DFT results

compound & space group & system & functional & remark & net magnetization [μB per atom] & experimental value \\
\hline
YV$_4$Cu$_3$O$_{12}$ & No. 204 & - & DFT-PBEsol & - & 0.03 & - \\
CaMnPH & P63mc & on the lattice of CaCdPH & AM05 & - & 1.19 & - \\
bcc Fe & No. 229 & +2% (110) biaxial strain & PBEsol+SOC & - & 2.15 & unstrained Fe (Im-3m): saturation moment per atom = 2.22 μB (ground state) \\
Ta2TiWCo8 & P-4m2 & - & DFT-PBEsol & - & 0.19 & - \\
1T-CrTe$_2$ & No. 164 & lattice fixed to that of NbTe$_2$ & DFT (LDA) & - & 0.77 & unstrained CrTe2 (P-3m1): saturation moment per atom = 0.5667 μB \\
BaSr$_2$Co$_3$O$_6$ & No. 5 & - & DFT-HSE06 & - & 0.75 & - \\
Mn$_3$Rh & No. 115 & applied [001]–[110] shear of +3.6% & DFT-r2SCAN & - & 0.00 & - \\
BeFe$_2$Si & No. 123 & - & DFT-HSE06 & doubtful: it relaxed to a cell whose proportions differ from the given one's by over 8% & 1.27 & - \\